Calculated properties

LDA gives RbBrF [I4/mmm] an atomic volume of 24 Å3/atom.
PBEsol gives Au4InSb [F-43m] an atomic volume of 20 Å3/atom.
PET-MAD-S 1.6 (machine-learned potential) gives CaZnSn [F-43m] an atomic volume of 25 Å3/atom. Experiment gives CaZnSn (P63mc) a volume of 23.86 Å³/atom (diffraction).
SevenNet-l3i5 (machine-learned potential) predicts that T-YNbO4 has an atomic volume of 13 Å3/atom. In experiments on YNbO4 (C2/c), the volume is 12.22 Å³/atom (diffraction).
rVV10 gives SiTe2 [P21/c] an atomic volume of 34 Å3/atom.
PET-OMat-S+D3(BJ) (machine-learned potential) gives Ba4Cu4TeSSe4 [P-1] an atomic volume of 25 Å3/atom.
r2SCAN+D3(BJ)-ATM predicts that CuGa2PSeS [C2221] has an atomic volume of 20 Å3/atom.
r2SCAN gives Ba3In2O5Te [P4/mmm] an atomic volume of 20 Å3/atom.
r2SCAN predicts that V2Ru [P-3m1] has an atomic volume of 13 Å3/atom.
PBEsol predicts that Sr4Ni8GaSiGe2 [Pm] has an atomic volume of 19 Å3/atom.
HSE06 gives Ca6SeS5 [C2/m] an atomic volume of 24 Å3/atom.
SOGGA gives MgCd3O4 [Cmmm] an atomic volume of 12 Å3/atom.